Formula & Symmetry & Case & lab value & Method & Remark & Result \\
\hline
SnSi₂Ge₃ & #119 & +0.75% biaxial strain parallel to (001) & - & PET-OMat-S (machine-learned potential) & - & volume 24.6 Å3/atom \\
PbTeO3 & P21/m & +2% uniaxial strain along [010] & - & SevenNet-0 (machine-learned potential) & - & strain-induced change in total energy 1.233 meV per atom; axial stress under uniaxial loading (tensile positive) 1.109 GPa \\
Eu3TlAs3 & Pnma & - & - & PBE+U & - & heat of formation -0.88 eV/atom \\
InAl3O6 & R3 & - & - & HSE06@PBE & - & computed electronic band gap 5.42 eV \\
Sc₂GaAlN₄ & #160 & - & - & PET-OMat-S (machine-learned potential) & - & elastic tensor component C44 107.8 GPa; isotropic Poisson ratio (VRH) 0.247; speed of sound (longitudinal, polycrystalline) 8.682 km/s; aggregate shear-wave velocity VS 5.035 km/s; Debye temperature (elastic) 764.0 K \\
SnZnS₂ & #187 & - & - & rev-vdW-DF2 & - & heat of formation -0.53 eV/atom \\
Co₃Pt₂Cu₃ & #99 & - & - & AM05 & - & magnetization M 0.75 μ_B/atom \\
ZnO & - & uniaxially strained by -1.2% along [0001] & - & GGA-PBE & - & lowest ω_opt(Γ) (< 0 if imaginary) 91.44 cm-1 \\
BaMn₂Bi₂ & #139 & +2.4% biaxial strain parallel to (100) & unstrained BaMn2Bi2 (ThCr2Si2-type, I4/mmm): ordered moment = 3.83 μB (single crystal, for Mn, 4 K, single-crystal neutron diffraction) & DFT-LDA & - & largest on-site spin moment 3.727 μ_B \\
calcite-type VBO₃ & - & - & net moment = 0.362 μB/atom (from static magnetisation) & optB88-vdW & - & magnetization M 0.40 μ_B/atom \\
SrCaPI & #25 & 3 GPa & - & GGA-PBE & - & computed minimum vertical band gap 1.222 eV \\
Fe2Co3Ni3 & P-4m2 & - & - & LAK & doubtful: it includes the strain energy of another functional's geometry & heat of formation -0.04 eV/atom \\